## Co-Al compound CoAl2 in No. 225
SCAN+rVV10 results
volume per atom: 14.4 Å³/atom

## vacancy-ordered double perovskite Cs2TeBr6 in Fm-3m, +1.5% uniaxial strain along [001]
HSE06 results
volume per atom: 39.4 Å³/atom
expt.: unstrained Cs2TeBr6 (Fm-3m): volume 35.71 Å³/atom (diffraction)